Relaxed structures from a DFT study of interstitial Ar in Sb2S3 (Pnma)

They can include metastable forms and reference structures, such as a clean host or a free molecule. Learned potentials proposed many of the starting structures, and made any amorphous part.

A periodic cell (ArS36Sb24), relaxed in r2SCAN+rVV10:
61
Lattice="0 0 -11.2231 0 -11.4668 0 -11.522 0 0" pbc="T T T"
Sb -1.924 -6.794 -10.687
Sb -9.577 -6.852 -10.559
Sb -5.8 -6.859 -10.579
S -9.611 -1.485 -10.202
S -5.794 -1.49 -10.203
S -1.939 -1.464 -10.078
S -1.934 -9.014 -9.652
S -9.633 -9.087 -9.498
S -5.745 -9.091 -9.505
Sb -11.503 -2.683 -8.978
Sb -3.887 -2.686 -8.98
Sb -7.697 -2.607 -8.971
S -3.843 -6.078 -8.859
S -7.682 -6.211 -8.788
S -0.015 -6.089 -8.848
S -11.386 -0.775 -7.357
S -3.976 -0.779 -7.36
S -7.682 -0.622 -7.383
Sb -7.672 -8.237 -7.264
Sb -11.436 -8.014 -7.303
Sb -3.906 -7.998 -7.315
Ar -1.927 -10.216 -6.904
S -1.907 -3.663 -6.617
S -9.542 -3.594 -6.545
S -5.798 -3.598 -6.546
S -9.532 -7.079 -5.959
S -5.814 -7.083 -5.959
S -1.911 -7.064 -5.964
Sb -5.786 -1.293 -5.653
Sb -1.91 -1.466 -5.585
Sb -9.567 -1.289 -5.647
Sb -11.479 -4.689 -4.808
Sb -3.831 -4.696 -4.795
Sb -7.657 -4.645 -4.848
S -11.487 -10.03 -4.554
S -7.713 -10.039 -4.643
S -3.924 -10.045 -4.553
S -3.82 -2.395 -3.859
S -0.007 -2.391 -3.865
S -7.674 -2.41 -3.791
Sb -1.946 -8.943 -3.354
Sb -5.809 -8.954 -3.345
Sb -9.601 -8.942 -3.341
S -9.615 -5.281 -3.037
S -5.714 -5.281 -3.033
S -1.9 -5.249 -3.046
S -9.583 -10.929 -1.768
S -5.81 -10.931 -1.762
S -1.929 -10.933 -1.782
Sb -9.567 -3.203 -1.63
Sb -5.756 -3.198 -1.632
Sb -1.9 -3.167 -1.614
S -11.511 -7.989 -1.096
S -3.87 -7.995 -1.099
S -7.696 -8.005 -1.01
S -11.509 -4.261 -0.333
S -7.66 -4.299 -0.333
S -3.807 -4.26 -0.339
Sb -7.701 -10.279 -0.033
Sb -3.841 -10.229 -0.03
Sb -0.031 -10.23 -0.04

A periodic cell (ArS36Sb24, charge +2), relaxed in r2SCAN+rVV10 with forces of up to 0.13 eV/Å left:
61
Lattice="0 0 -11.2231 0 -11.4668 0 -11.522 0 0" pbc="T T T"
Sb -7.427 -10.251 -11.22
Sb -3.657 -10.251 -11.22
Sb -1.565 -6.998 -10.772
Sb -9.481 -6.862 -10.275
S -9.684 -1.426 -10.195
S -5.828 -1.37 -10.185
S -1.948 -1.416 -10.166
S -5.628 -8.843 -9.768
S -1.85 -9.134 -9.577
S -9.39 -9.176 -9.445
S -6.093 -5.44 -9.064
Sb -7.718 -2.522 -8.96
Sb -0.044 -2.564 -8.928
Sb -3.9 -2.454 -8.907
S -11.413 -6.346 -8.736
S -7.833 -6.085 -8.255
Ar -3.155 -5.799 -8.344
S -0.016 -0.582 -7.354
S -7.715 -0.543 -7.342
S -3.893 -0.509 -7.322
Sb -11.396 -8.473 -7.235
Sb -7.475 -8.406 -7.133
Sb -3.681 -8.761 -6.71
S -9.616 -3.507 -6.58
S -1.948 -3.454 -6.593
S -5.783 -3.434 -6.57
S -9.51 -7.356 -5.972
S -5.498 -7.252 -5.955
S -1.769 -7.365 -5.891
Sb -9.644 -1.227 -5.627
Sb -5.82 -1.191 -5.59
Sb -1.912 -1.236 -5.573
Sb -7.727 -4.57 -4.868
Sb -0.019 -4.612 -4.855
Sb -3.855 -4.562 -4.811
S -11.415 -10.189 -4.649
S -7.596 -10.055 -4.602
S -3.696 -10.079 -4.511
S -0.048 -2.349 -3.87
S -7.71 -2.338 -3.816
S -3.845 -2.317 -3.794
Sb -9.544 -9.02 -3.409
Sb -1.685 -8.981 -3.284
Sb -5.755 -8.921 -3.22
S -1.931 -5.267 -3.072
S -9.632 -5.249 -3.12
S -5.764 -5.222 -3.063
S -9.495 -10.962 -1.769
S -5.63 -10.962 -1.809
S -1.728 -10.99 -1.749
Sb -1.918 -3.257 -1.56
Sb -9.635 -3.212 -1.616
Sb -5.765 -3.164 -1.604
S -3.565 -8.096 -1.262
S -7.658 -8.075 -1.248
S -11.296 -7.986 -0.982
S -11.51 -4.353 -0.273
S -7.725 -4.241 -0.335
S -3.858 -4.276 -0.242
Sb -11.313 -10.368 -0.026
Sb -5.675 -6.79 -0.033

A periodic cell (ArS36Sb24, charge -2), relaxed in r2SCAN+rVV10:
61
Lattice="0 0 -11.2231 0 -11.4668 0 -11.522 0 0" pbc="T T T"
Sb -7.72 -10.544 -11.208
Sb -5.869 -6.907 -10.67
Sb -9.531 -6.905 -10.648
Sb -1.929 -6.752 -10.629
S -5.908 -1.275 -10.351
S -9.493 -1.277 -10.297
S -1.871 -1.211 -10.281
S -1.945 -9.014 -9.679
S -9.655 -9.099 -9.498
S -5.734 -9.111 -9.522
Sb -3.377 -2.901 -9.197
Sb -0.366 -2.888 -9.155
Sb -7.677 -2.467 -9.179
S -3.847 -6.072 -8.862
S -7.681 -6.235 -8.827
S -0.026 -6.1 -8.848
Sb -7.669 -8.24 -7.292
Sb -11.432 -8.023 -7.308
Sb -3.91 -7.985 -7.315
S -3.866 -0.955 -7.312
S -11.509 -0.933 -7.302
S -7.666 -0.594 -7.349
Ar -1.939 -10.228 -6.943
S -9.526 -3.652 -6.463
S -5.798 -3.661 -6.439
S -1.917 -3.748 -6.317
S -9.523 -7.076 -5.988
S -5.822 -7.074 -5.977
S -1.917 -7.074 -5.948
Sb -9.607 -1.318 -5.701
Sb -5.759 -1.314 -5.701
Sb -1.933 -1.44 -5.552
Sb -11.438 -4.714 -4.706
Sb -3.844 -4.726 -4.692
Sb -7.64 -4.642 -4.75
S -11.49 -9.986 -4.581
S -7.717 -10.022 -4.65
S -3.944 -9.991 -4.578
S -11.469 -2.421 -3.75
S -7.671 -2.393 -3.725
S -3.866 -2.434 -3.724
Sb -1.962 -8.903 -3.389
Sb -9.591 -8.936 -3.331
Sb -5.84 -8.921 -3.334
S -1.886 -5.276 -2.959
S -9.592 -5.266 -2.89
S -5.739 -5.265 -2.886
S -9.594 -10.953 -1.817
S -5.82 -10.931 -1.811
S -1.932 -10.903 -1.839
Sb -1.892 -3.099 -1.717
Sb -9.548 -3.115 -1.569
Sb -5.787 -3.095 -1.586
S -11.509 -7.974 -1.119
S -3.884 -7.986 -1.129
S -7.702 -8.026 -1.006
S -3.752 -4.199 -0.336
S -0.039 -4.216 -0.312
S -7.669 -4.244 -0.249
Sb -3.866 -10.223 -0.064
Sb -0.051 -10.226 -0.081

A periodic cell (ArS36Sb24, charge +1, atomic moments summing to 0.5 μB), relaxed in r2SCAN+rVV10 with forces of up to 0.12 eV/Å left:
61
Lattice="0 0 -11.2231 0 -11.4668 0 -11.522 0 0" pbc="T T T"
Sb -5.749 -6.845 -10.573
Sb -1.841 -6.778 -10.591
Sb -9.575 -6.817 -10.529
S -1.931 -1.466 -10.161
S -5.695 -1.379 -10.216
S -9.583 -1.418 -10.115
S -1.873 -9.035 -9.629
S -9.569 -9.092 -9.522
S -5.729 -9.075 -9.536
Sb -3.835 -2.912 -9.464
Sb -7.627 -2.494 -8.955
Sb -11.504 -2.588 -8.889
S -11.51 -6.197 -8.783
S -7.66 -6.147 -8.798
S -3.767 -6.117 -8.847
Ar -3.321 -11.081 -7.873
S -7.812 -0.369 -7.459
S -0.074 -0.571 -7.363
Sb -11.489 -8.23 -7.274
Sb -7.66 -8.156 -7.278
Sb -3.829 -8.016 -7.227
S -4.662 -1.971 -6.876
S -5.534 -3.8 -6.615
S -9.568 -3.413 -6.606
S -1.92 -3.69 -6.511
S -9.602 -7.107 -6.009
S -5.75 -7.021 -5.956
S -1.836 -7.107 -5.934
Sb -9.744 -1.103 -5.77
Sb -6.119 -0.355 -5.6
Sb -2.068 -1.52 -5.382
Sb -0.011 -4.65 -4.876
Sb -3.851 -4.788 -4.74
Sb -7.74 -4.521 -4.697
S -0.019 -10.006 -4.617
S -3.853 -9.935 -4.64
S -7.726 -9.802 -4.63
S -0.066 -2.294 -3.919
S -3.785 -2.508 -3.711
S -7.69 -2.296 -3.68
Sb -1.919 -8.89 -3.366
Sb -9.704 -8.857 -3.303
Sb -5.736 -8.812 -3.318
S -1.74 -5.293 -2.99
S -9.593 -5.158 -3.016
S -5.823 -5.216 -2.987
S -5.757 -10.878 -1.854
S -9.573 -10.89 -1.814
S -1.905 -10.92 -1.827
Sb -1.816 -3.177 -1.669
Sb -5.868 -3.044 -1.724
Sb -9.567 -3.107 -1.518
S -11.478 -7.989 -1.08
S -7.665 -7.958 -1.063
S -3.825 -7.948 -1.118
S -3.807 -4.258 -0.457
S -7.658 -4.15 -0.25
S -11.441 -4.249 -0.244
Sb -7.668 -10.219 -0.078
Sb -3.817 -10.206 -0.127
Sb 0.001 -10.229 -0.049

A periodic cell (ArS36Sb24, charge +2), relaxed in r2SCAN+rVV10 with forces of up to 0.12 eV/Å left:
61
Lattice="0 0 -11.2231 0 -11.4668 0 -11.522 0 0" pbc="T T T"
Sb -7.705 -10.321 -11.202
Sb -3.886 -10.294 -11.22
Sb -9.596 -6.944 -10.482
Sb -1.961 -6.909 -10.475
Sb -5.798 -6.94 -10.444
S -5.747 -1.671 -10.161
S -9.536 -1.603 -10.212
S -1.739 -1.544 -10.186
S -9.641 -9.159 -9.451
S -5.79 -9.211 -9.458
S -1.958 -9.134 -9.466
Sb -11.416 -3.04 -9.431
Sb -3.687 -2.763 -9.059
Sb -7.647 -2.784 -8.914
S -7.688 -6.267 -8.701
S -3.859 -6.232 -8.719
S -0.034 -6.201 -8.725
S -4.099 -0.428 -7.948
Ar -10.941 -0.066 -7.715
S -7.632 -0.647 -7.387
Sb -7.679 -8.27 -7.161
Sb -3.837 -8.245 -7.164
Sb -0.007 -8.173 -7.167
S -2.419 -11.204 -7.041
S -5.582 -3.482 -6.693
S -9.545 -3.427 -6.533
S -1.765 -3.178 -6.406
S -5.805 -7.158 -5.867
S -9.587 -7.14 -5.891
S -1.949 -7.119 -5.888
Sb -5.659 -1.153 -5.918
Sb -9.25 -1.284 -5.343
Sb -1.837 -1.137 -4.961
Sb -11.262 -4.577 -4.875
Sb -7.397 -4.638 -4.899
Sb -3.535 -4.556 -4.898
S -7.729 -10.085 -4.572
S -0.058 -9.992 -4.609
S -3.94 -9.977 -4.507
S -7.442 -2.251 -3.931
S -3.77 -2.327 -3.714
S -11.25 -2.421 -3.608
Sb -9.638 -8.976 -3.304
Sb -5.838 -8.927 -3.253
Sb -1.966 -8.908 -3.272
S -9.375 -5.261 -3.136
S -5.614 -5.184 -3.134
S -1.798 -5.237 -3.078
S -9.634 -10.996 -1.77
S -1.936 -10.961 -1.779
S -5.811 -10.964 -1.722
Sb -1.881 -3.168 -1.706
Sb -9.377 -3.238 -1.65
Sb -5.712 -3.247 -1.458
S -7.731 -8.059 -0.956
S -3.874 -8.05 -1.012
S -0.011 -8.03 -1.032
S -11.362 -4.351 -0.413
S -3.745 -4.302 -0.304
S -7.545 -4.455 -0.245
Sb -0.017 -10.29 -0.056

A periodic cell (ArS36Sb24, charge +2), relaxed in r2SCAN+rVV10:
61
Lattice="0 0 -11.2231 0 -11.4668 0 -11.522 0 0" pbc="T T T"
Sb -9.486 -6.869 -10.55
Sb -5.68 -6.898 -10.627
Sb -1.79 -6.773 -10.592
S -5.758 -1.476 -10.211
S -2 -1.519 -10.198
S -9.611 -1.48 -10.099
S -1.749 -9.024 -9.688
S -9.525 -9.129 -9.534
S -5.654 -9.107 -9.545
Sb -3.867 -2.942 -9.396
S -3.695 -6.113 -8.884
Sb -7.669 -2.59 -8.861
Sb -0.031 -2.611 -8.867
S -11.441 -6.182 -8.805
S -7.601 -6.175 -8.837
Ar -3.197 -10.949 -7.943
S -0.143 -0.571 -7.413
Sb -11.416 -8.2 -7.277
Sb -7.585 -8.172 -7.313
S -7.775 -0.502 -7.328
Sb -3.779 -7.972 -7.208
S -4.46 -1.717 -7.023
S -9.684 -3.423 -6.631
S -5.629 -3.357 -6.552
S -1.945 -3.681 -6.508
S -9.496 -7.13 -6.003
S -5.716 -6.969 -5.993
S -1.783 -7.082 -5.925
Sb -9.882 -1.119 -5.751
Sb -2.131 -1.477 -5.422
Sb -6.291 -0.843 -5.279
Sb -0.082 -4.632 -4.92
S -7.556 -10.004 -4.681
S -3.812 -9.994 -4.686
Sb -3.895 -4.697 -4.716
Sb -7.825 -4.516 -4.672
S -11.483 -10.013 -4.631
S -0.11 -2.311 -3.906
S -3.857 -2.406 -3.715
S -7.873 -2.204 -3.747
Sb -5.662 -8.9 -3.357
Sb -1.885 -8.934 -3.388
Sb -9.619 -8.954 -3.28
S -1.881 -5.264 -3.042
S -5.886 -5.178 -3.018
S -9.582 -5.147 -3.03
S -1.852 -10.958 -1.851
S -9.475 -10.971 -1.815
S -5.673 -10.916 -1.831
Sb -1.866 -3.136 -1.698
Sb -5.873 -3.075 -1.592
Sb -9.623 -3.105 -1.415
S -11.368 -8.048 -1.212
S -7.595 -8.007 -1.065
S -3.762 -7.971 -1.144
S -3.872 -4.269 -0.491
S -11.495 -4.301 -0.322
S -7.693 -4.231 -0.237
Sb -11.42 -10.256 -0.093
Sb -3.698 -10.221 -0.129
Sb -7.55 -10.254 -0.039

A periodic cell (ArS36Sb24), relaxed in r2SCAN+rVV10 with forces of up to 0.11 eV/Å left:
61
Lattice="0 0 -11.2231 0 -11.4668 0 -11.522 0 0" pbc="T T T"
Sb -1.925 -7.222 -10.548
Sb -9.57 -7.067 -10.487
Sb -5.801 -7.069 -10.493
S -9.549 -1.375 -10.133
S -5.822 -1.389 -10.129
S -1.933 -1.358 -10.124
S -9.556 -9.379 -9.597
S -5.825 -9.373 -9.597
S -1.922 -9.421 -9.51
Ar -1.917 -4.536 -9.139
S -11.366 -6.548 -8.784
S -3.994 -6.547 -8.796
S -7.684 -6.379 -8.757
Sb -7.687 -2.533 -8.818
Sb -11.461 -2.307 -8.789
Sb -3.918 -2.311 -8.768
S -7.685 -0.52 -7.299
S -3.849 -0.391 -7.233
S -0.004 -0.395 -7.233
Sb -11.466 -8.439 -7.136
Sb -3.849 -8.439 -7.146
Sb -7.655 -8.349 -7.143
S -9.618 -3.381 -6.582
S -5.736 -3.378 -6.582
S -1.915 -3.298 -6.435
S -1.896 -7.201 -6.073
S -9.563 -7.237 -5.92
S -5.741 -7.23 -5.929
Sb -9.579 -1.143 -5.519
Sb -5.79 -1.143 -5.514
Sb -1.921 -1.088 -5.382
Sb -7.673 -4.562 -4.835
Sb -3.817 -4.513 -4.835
Sb -0.009 -4.516 -4.838
S -7.699 -10.045 -4.572
S -3.845 -10.01 -4.579
S -0.04 -10.011 -4.574
S -11.5 -2.276 -3.778
S -7.679 -2.297 -3.849
S -3.858 -2.275 -3.775
Sb -9.612 -8.969 -3.262
Sb -5.789 -8.974 -3.26
Sb -1.942 -8.945 -3.258
S -9.567 -5.207 -3.109
S -5.776 -5.209 -3.109
S -1.909 -5.212 -3.098
S -9.654 -11.07 -1.885
S -5.727 -11.071 -1.88
S -1.935 -11.039 -1.867
Sb -9.559 -3.237 -1.519
Sb -5.764 -3.234 -1.528
Sb -1.904 -3.241 -1.501
S -7.693 -8.204 -1.142
S -0.023 -8.173 -1.057
S -3.832 -8.171 -1.049
S -11.447 -4.339 -0.307
S -3.871 -4.343 -0.322
S -7.655 -4.339 -0.241
Sb -3.873 -10.464 -0.092
Sb -0.003 -10.465 -0.1
Sb -7.704 -10.437 -0.073

A periodic cell (ArS36Sb24, charge -2), relaxed in r2SCAN+rVV10 with forces of up to 0.10 eV/Å left:
61
Lattice="0 0 -11.2231 0 -11.4668 0 -11.522 0 0" pbc="T T T"
Sb -1.891 -6.861 -10.78
Sb -9.681 -6.922 -10.625
Sb -5.821 -6.825 -10.526
S -9.753 -1.327 -10.407
S -5.792 -1.287 -10.392
S -1.799 -1.274 -10.193
S -1.98 -9.047 -9.678
S -9.652 -9.129 -9.499
S -5.784 -9.107 -9.542
Sb -11.491 -2.549 -9.186
Sb -7.306 -2.806 -9.114
Sb -4.324 -2.843 -9.033
S -3.885 -6.101 -8.852
S -0.048 -6.147 -8.869
S -7.705 -6.225 -8.797
Sb -7.695 -8.246 -7.274
Sb -11.476 -8.087 -7.337
Sb -3.934 -8.02 -7.316
S -4.094 -0.938 -7.311
S -11.31 -0.788 -7.295
S -7.584 -0.762 -7.334
Ar -2.015 -10.338 -6.994
S -1.899 -3.776 -6.525
S -9.507 -3.708 -6.432
S -5.81 -3.7 -6.228
S -9.582 -7.105 -6
S -5.835 -7.089 -5.956
S -1.934 -7.111 -5.986
Sb -9.494 -1.361 -5.692
Sb -1.858 -1.568 -5.581
Sb -5.792 -1.313 -5.559
Sb -11.463 -4.728 -4.724
Sb -7.687 -4.727 -4.686
Sb -3.807 -4.741 -4.689
S -7.761 -9.99 -4.646
S -3.944 -10.015 -4.572
S -0.014 -10.014 -4.597
S -0.009 -2.408 -3.822
S -3.754 -2.437 -3.742
S -7.712 -2.49 -3.615
Sb -5.843 -8.909 -3.366
Sb -1.958 -8.936 -3.359
Sb -9.667 -8.91 -3.334
S -9.661 -5.296 -2.884
S -5.689 -5.337 -2.917
S -1.873 -5.269 -2.918
S -1.959 -10.959 -1.827
S -9.622 -10.933 -1.831
S -5.84 -10.901 -1.82
Sb -5.734 -3.17 -1.667
Sb -9.607 -3.128 -1.539
Sb -1.9 -3.136 -1.53
S -7.736 -8.004 -1.056
S -3.885 -8.001 -1.132
S -0.016 -8.022 -1.087
S -3.832 -4.254 -0.292
S -7.613 -4.248 -0.278
S -0.011 -4.278 -0.247
Sb -7.734 -10.277 -0.069
Sb -3.87 -10.232 -0.05
Sb -0.074 -10.492 -0.016

A periodic cell (ArS36Sb24, charge -2), relaxed in r2SCAN+rVV10 with forces of up to 0.14 eV/Å left:
61
Lattice="0 0 -11.2231 0 -11.4668 0 -11.522 0 0" pbc="T T T"
Sb -7.615 -10.188 -11.169
Sb -11.359 -10.096 -11.061
Sb -9.536 -6.772 -10.56
Sb -5.689 -6.861 -10.437
Sb -1.863 -6.852 -10.394
S -9.5 -1.706 -10.155
S -5.761 -1.373 -10.249
S -1.968 -1.372 -10.168
S -1.858 -9.204 -9.43
S -5.677 -9.126 -9.388
S -9.567 -9.441 -9.331
Sb -3.855 -2.472 -8.98
Sb -7.583 -2.622 -8.889
Sb -0.049 -2.584 -8.887
S -11.502 -6.226 -8.693
S -7.63 -6.163 -8.719
S -3.744 -6.154 -8.618
S -7.637 -0.583 -7.398
S -11.515 -0.547 -7.419
S -3.902 -0.544 -7.373
Sb -11.447 -8.33 -7.303
Sb -7.615 -8.254 -7.307
Sb -3.775 -8.244 -7.216
S -9.581 -3.49 -6.735
S -1.94 -3.479 -6.734
S -5.758 -3.484 -6.587
S -9.551 -7.22 -6.01
S -5.715 -7.162 -5.96
S -1.816 -7.239 -5.93
Sb -9.621 -1.254 -5.661
Sb -1.904 -1.241 -5.655
Sb -5.808 -1.205 -5.614
Sb -0.003 -4.666 -5.002
Sb -3.879 -4.598 -4.972
Sb -7.677 -4.588 -4.849
S -7.67 -10.017 -4.619
S -3.857 -9.979 -4.616
S -11.488 -10.072 -4.487
S -0.001 -2.395 -4.106
S -3.803 -2.33 -3.983
S -7.774 -2.336 -3.874
Sb -9.561 -8.84 -3.39
Sb -5.757 -8.901 -3.345
Sb -1.926 -8.898 -3.309
S -9.621 -5.456 -3.232
S -1.904 -5.279 -3.215
S -5.734 -5.143 -3.161
S -5.748 -10.899 -1.805
S -1.983 -10.877 -1.809
S -9.394 -10.702 -1.707
Sb -2.047 -3.33 -1.625
Sb -5.701 -3.074 -1.608
Ar -11.237 -1.443 -1.32
S -3.833 -7.98 -1.073
S -11.45 -7.901 -0.981
Sb -9.563 -4.206 -0.968
S -7.581 -7.888 -0.933
S -3.91 -4.308 -0.387
S -7.135 -4.385 -0.161
Sb -3.781 -10.259 -0.137
S -0.573 -4.446 -0.049

A periodic cell (ArS36Sb24, charge +1, atomic moments summing to 0.5 μB), relaxed in r2SCAN+rVV10 with forces of up to 0.11 eV/Å left:
61
Lattice="0 0 -11.2231 0 -11.4668 0 -11.522 0 0" pbc="T T T"
Sb -7.717 -10.355 -11.219
Sb -3.893 -10.28 -11.21
Sb -9.588 -6.959 -10.479
Sb -5.802 -6.962 -10.434
Sb -1.954 -6.875 -10.431
S -9.5 -1.646 -10.26
S -5.775 -1.664 -10.198
S -1.733 -1.486 -10.247
S -9.635 -9.176 -9.456
S -5.791 -9.235 -9.462
S -1.96 -9.134 -9.452
Sb -0.016 -3.083 -9.459
Sb -3.647 -2.761 -9.159
Sb -7.66 -2.779 -8.956
S -7.686 -6.302 -8.687
S -3.867 -6.25 -8.698
S -0.025 -6.222 -8.699
S -4.078 -0.428 -7.99
Ar -10.952 -0.112 -7.79
S -7.623 -0.638 -7.434
Sb -3.828 -8.283 -7.154
Sb -0.007 -8.214 -7.165
Sb -7.679 -8.298 -7.129
S -2.417 -11.23 -7.017
S -5.532 -3.477 -6.729
S -9.565 -3.437 -6.56
S -1.744 -3.18 -6.34
Sb -5.652 -1.154 -5.958
S -9.586 -7.161 -5.89
S -5.801 -7.173 -5.863
S -1.939 -7.14 -5.896
Sb -9.257 -1.29 -5.402
Sb -7.409 -4.619 -4.903
Sb -3.562 -4.527 -4.881
Sb -1.855 -1.144 -4.9
Sb -11.26 -4.539 -4.825
S -7.728 -10.074 -4.559
S -0.061 -9.998 -4.597
S -3.94 -9.963 -4.497
S -7.407 -2.199 -4.025
S -3.823 -2.322 -3.696
S -11.198 -2.385 -3.581
Sb -9.639 -8.96 -3.3
Sb -1.968 -8.885 -3.277
Sb -5.838 -8.904 -3.241
S -9.314 -5.222 -3.128
S -5.645 -5.167 -3.123
S -1.801 -5.225 -3.064
S -9.642 -10.991 -1.775
S -1.936 -10.936 -1.782
S -5.807 -10.96 -1.731
Sb -1.873 -3.174 -1.659
Sb -9.251 -3.186 -1.579
Sb -5.799 -3.227 -1.422
S -7.734 -8.067 -0.955
S -3.872 -8.042 -1.013
S -0.011 -8.017 -1.023
S -11.422 -4.352 -0.388
S -3.729 -4.289 -0.292
S -7.544 -4.52 -0.184
Sb -0.029 -10.276 -0.053

A periodic cell (ArS36Sb24, charge +2), relaxed in r2SCAN+rVV10 with forces of up to 0.14 eV/Å left:
61
Lattice="0 0 -11.2231 0 -11.4668 0 -11.522 0 0" pbc="T T T"
Sb -3.823 -10.375 -11.201
S -10.793 -2.003 -10.896
Sb -5.652 -6.945 -10.471
Sb -1.898 -7.116 -10.361
Sb -9.476 -6.999 -10.379
S -9.049 -1.127 -10.334
S -5.785 -1.538 -10.189
S -2.117 -1.712 -10.025
S -5.689 -9.209 -9.48
S -1.88 -9.337 -9.372
S -9.485 -9.22 -9.396
Sb -7.66 -2.752 -9.074
Sb -4.019 -2.793 -8.939
S -11.471 -6.313 -8.662
S -7.582 -6.272 -8.691
S -3.771 -6.327 -8.668
Sb -0.346 -2.804 -8.668
S -0.03 -0.647 -7.457
S -3.957 -0.664 -7.43
S -7.687 -0.635 -7.448
Sb -11.45 -8.314 -7.15
Sb -7.609 -8.303 -7.158
Sb -3.769 -8.341 -7.116
S -9.627 -3.524 -6.598
S -2.028 -3.489 -6.58
S -5.831 -3.509 -6.462
S -9.511 -7.208 -5.888
S -5.658 -7.195 -5.856
S -1.854 -7.242 -5.859
Sb -5.857 -1.115 -5.784
Sb -9.651 -1.216 -5.711
Sb -2.019 -1.18 -5.667
Sb -7.758 -4.656 -4.886
Sb -0.059 -4.618 -4.883
Sb -4.032 -4.719 -4.815
S -11.486 -10.105 -4.568
S -7.644 -10.063 -4.565
S -3.799 -10.125 -4.568
S -7.707 -2.365 -3.863
S -0.061 -2.31 -3.918
S -3.84 -2.37 -3.769
Sb -9.584 -8.954 -3.295
Sb -5.711 -8.998 -3.305
Sb -1.869 -9.044 -3.273
S -5.838 -5.254 -3.061
S -9.686 -5.177 -3.077
S -1.959 -5.249 -3.107
Sb -2.209 -3.068 -1.983
Sb -9.361 -2.958 -1.979
S -9.517 -10.978 -1.793
S -5.693 -11.023 -1.772
S -1.861 -11.086 -1.74
Sb -5.805 -3.2 -1.51
S -7.604 -7.949 -1.063
S -11.465 -8.114 -1.034
S -3.773 -8.121 -0.969
Ar -0.104 -4.867 -0.423
S -7.766 -4.264 -0.353
S -3.873 -4.289 -0.388
Sb -11.46 -10.371 -0.074
Sb -7.571 -10.204 -0.076

A periodic cell (ArS36Sb24, charge -2), relaxed in r2SCAN+rVV10 with forces of up to 0.16 eV/Å left:
61
Lattice="0 0 -11.2231 0 -11.4668 0 -11.522 0 0" pbc="T T T"
Sb -11.515 -10.469 -11.2
Sb -9.683 -6.849 -10.755
Sb -1.904 -6.888 -10.587
Sb -5.733 -6.79 -10.474
S -1.837 -1.296 -10.308
S -5.695 -1.237 -10.345
S -9.779 -1.24 -10.24
S -9.576 -9.034 -9.641
S -5.78 -9.083 -9.508
S -1.904 -9.092 -9.454
Sb -0.045 -2.507 -9.161
Sb -4.188 -2.757 -9.06
Sb -7.172 -2.827 -9.047
S -3.841 -6.212 -8.752
S -11.492 -6.112 -8.836
S -7.64 -6.081 -8.797
Sb -0.021 -8.05 -7.316
S -7.414 -0.88 -7.287
S -3.913 -0.695 -7.318
S -0.161 -0.738 -7.286
Sb -3.796 -8.236 -7.216
Sb -7.561 -7.985 -7.248
Ar -9.491 -10.287 -6.952
S -9.568 -3.714 -6.487
S -1.955 -3.636 -6.426
S -5.673 -3.628 -6.215
S -1.916 -7.091 -5.965
S -9.572 -7.081 -5.936
S -5.652 -7.06 -5.901
Sb -1.979 -1.295 -5.684
Sb -9.584 -1.498 -5.55
Sb -5.707 -1.237 -5.545
Sb -11.473 -4.685 -4.671
Sb -7.627 -4.697 -4.671
Sb -3.753 -4.657 -4.682
S -3.845 -9.984 -4.611
S -0.04 -10.006 -4.571
S -7.641 -9.974 -4.502
S -11.467 -2.369 -3.785
S -7.722 -2.399 -3.718
S -3.759 -2.427 -3.601
Sb -9.631 -8.902 -3.305
Sb -5.742 -8.881 -3.302
Sb -1.925 -8.934 -3.317
S -5.756 -5.285 -2.905
S -1.814 -5.253 -2.865
S -9.581 -5.224 -2.892
S -9.615 -10.93 -1.791
S -5.709 -10.883 -1.775
S -1.935 -10.935 -1.788
Sb -5.714 -3.131 -1.649
Sb -9.582 -3.07 -1.485
Sb -1.869 -3.09 -1.519
S -7.67 -7.982 -1.092
S -3.809 -7.979 -1.008
S -0.013 -7.994 -1.046
S -7.612 -4.202 -0.266
S -3.837 -4.214 -0.255
S -11.466 -4.24 -0.233
Sb -3.856 -10.254 -0.026
Sb -7.72 -10.215 -0.012
